Calculated properties

- AlN [F4̄3m], 8 GPa: PBE0 calculated direct gap Eg,dir 6.894 eV; vs lab value: AlN (F-43m): smallest direct gap 5.93 eV (film, spectroscopic ellipsometry)
- Zn2SiO4-III [Pnma], -1% biaxial strain in the (010) plane: DD-PBE0 calculated direct gap Eg,dir 6.295 eV; vs lab value: unstrained Zn2SiO4 (willemite, R-3): band gap 5.4 eV
- RbKCa₂P₂ [P4mm]: vdW-DF3-opt2 calculated direct gap Eg,dir 1.658 eV
- BaCaAg₂Te₂F₂ [P4mm], 1 GPa: HSE06 hybrid DFT calculated direct gap Eg,dir 2.267 eV
- KAgZrF6 [P312]: HSE06 hybrid DFT calculated direct gap Eg,dir 5.441 eV
- RbAu2PSe4 [I222], at 1.5 GPa: evGW0@r2SCAN calculated direct gap Eg,dir 2.204 eV
- TiSnO4 [I-4m2]: HSE06 hybrid DFT calculated direct gap Eg,dir 4.322 eV
- 3R-MoSe₂, uniaxially strained by +1.5% along [11̄00], zero transverse strain: HSE06+D3 calculated direct gap Eg,dir 1.904 eV, strain energy 2.486 meV atom⁻¹, uniaxial stress (tension positive) 2.794 GPa; vs lab value: unstrained MoSe2 (P63/mmc): smallest direct gap 1.57 eV (300 K, A exciton transition energy, exciton binding not added)
- PbO [Imm2], (001) biaxial strain, ε = -0.8%: B1WC calculated direct gap Eg,dir 2.485 eV; vs lab value: unstrained PbO (P4/nmm): smallest direct gap 2.84 eV (300 K, optical absorption)
- B₂PSb [P4̄m2]: GLLB-SC calculated direct gap Eg,dir 0.983 eV
- AgTaO₃ [C2/m], (010) biaxial strain, ε = -0.8%: HSE06 hybrid DFT calculated direct gap Eg,dir 3.323 eV
- LiSr₂CuAs₂ [P6̄m2]: HSE06 hybrid DFT calculated direct gap Eg,dir 1.251 eV, mh* (harmonic average over directions) 0.173 m_e
- Mg₂CdZnSe₄ [P4̄2m]: DSH calculated direct gap Eg,dir 3.292 eV
- RbScO₂ [P6₃/mmc], 3 GPa: evGW0@PBEsol calculated direct gap Eg,dir 6.336 eV
- GaBP₂ [P4̄m2]: evGW@r2SCAN calculated direct gap Eg,dir 1.729 eV
- Pb3MgS2Se2 [R-3m]: r2SCAN meta-GGA calculated direct gap Eg,dir 0.993 eV